tetragonal CaPt4Ge2 (P4_2/mnm, no. 136) by GGA-PBEsol → computed VBM–CBM gap 0.0 eV
Rh5AgIn4 (P4/mmm), (110) surface, 9.0 Å film by r²SCAN → computed VBM–CBM gap 0.0 eV
tetragonal BaZnS2 (P4_2/m, no. 84) by DSH → computed VBM–CBM gap 4.3 eV
orthorhombic HfTaSi (Ima2, no. 46) by HSE → computed VBM–CBM gap 0.0 eV
Sc5Sb4S (I4/mmm), (001) surface, 14.2 Å film by HSE03 → computed VBM–CBM gap 0.0 eV
La6Ag5Al, (010) film, about 8 Å thick ({110} on the underlying cubic axes), with Zn for the outermost Ag by HSE → computed VBM–CBM gap 0.0 eV
HfSc5Ru4Ni2 (I4/mmm) by HSE → computed VBM–CBM gap 0.0 eV
monoclinic In3GaAl2As2P4 (Cm, no. 8) by evGW0@r2SCAN → computed VBM–CBM gap 2.1 eV
rhombohedral Ir2CoPt (11-20) surface (R3m, no. 160), film 8.1 angstroms in thickness by r²SCAN → computed VBM–CBM gap 0.0 eV
trigonal Y3AuZn2 (10-10) surface (P-3m1, no. 164), film 13.0 angstroms in thickness by HSE → computed VBM–CBM gap 0.0 eV
orthorhombic Nb2Ni2GeSi (010) surface (Pmc2_1, no. 26), film 7.1 angstroms in thickness by r²SCAN → computed VBM–CBM gap 0.0 eV
tetragonal GdFe2B2 (101) surface (I4/mmm, no. 139), film 6.7 angstroms in thickness by HSEsol → computed VBM–CBM gap 0.0 eV
orthorhombic Ir2RhAl8 (001) surface (Immm, no. 71), film 5.7 angstroms in thickness by HSE12s → computed VBM–CBM gap 0.0 eV
tetragonal Ag7Cu3 (110) surface (P4mm, no. 99), film 6.0 angstroms in thickness by HSE → computed VBM–CBM gap 0.0 eV
tetragonal Sc2O (I4_1/amd, no. 141) by LDA → computed VBM–CBM gap 0.0 eV
La6In2Al (P-62m) by r2SCAN+SOC → computed VBM–CBM gap 0.0 eV
tetragonal Mg3RhCu2 (110) surface (P4/mmm, no. 123), film 6.6 angstroms in thickness by HISS → computed VBM–CBM gap 0.0 eV
AgTl2CrCl6 (C2/m), (010) surface, 10.3 Å film by HISS → computed VBM–CBM gap 3.6 eV
rhombohedral MgCoO3 (R-3, no. 148) by r²SCAN → computed VBM–CBM gap 0.0 eV
monoclinic Ca4GeTe2S3 (C2, no. 5) by TASK → computed VBM–CBM gap 2.8 eV
rhombohedral SrLaScSnO6 (R3, no. 146) by PBE0 → computed VBM–CBM gap 6.9 eV
rhombohedral SiSbTe3 (R-3, no. 148), ultrathin sheet, 1L by rVV10 → computed VBM–CBM gap 1.0 eV [measured: bulk SiSbTe3 (R-3): band gap 0.6 eV (powder, optical absorption edge)]
orthorhombic FeZn2 (001) surface (Cmcm, no. 63), film 10.5 angstroms in thickness by WC → computed VBM–CBM gap 0.0 eV
rhombohedral HfTiNi2Si2 (R3m, no. 160) by HSE12 → computed VBM–CBM gap 1.0 eV
orthorhombic ZrNi5B2 (Immm, no. 71) by r2SCAN+rVV10 → computed VBM–CBM gap 0.0 eV
cubic TaW (311) surface (Fd-3m, no. 227), film 7.7 angstroms in thickness by GAM → computed VBM–CBM gap 0.0 eV
tetragonal CoPt4Ni (110) surface (P4/mmm, no. 123), film 5.7 angstroms in thickness by HSE → computed VBM–CBM gap 0.0 eV
monoclinic TaAg3Pt (Cm, no. 8) by r²SCAN → computed VBM–CBM gap 0.0 eV
cubic Ta4GaTe4S4 (F-43m, no. 216) by HSE → computed VBM–CBM gap 0.0 eV
tetragonal ZrScCo4Al2 (P4/mmm, no. 123) by HSE12s → computed VBM–CBM gap 0.0 eV
orthorhombic Sr3MgIn (Cmcm, no. 63) by HISS → computed VBM–CBM gap 0.0 eV
MgHg2ZnTe4 (R3m) by HSE → computed VBM–CBM gap 0.7 eV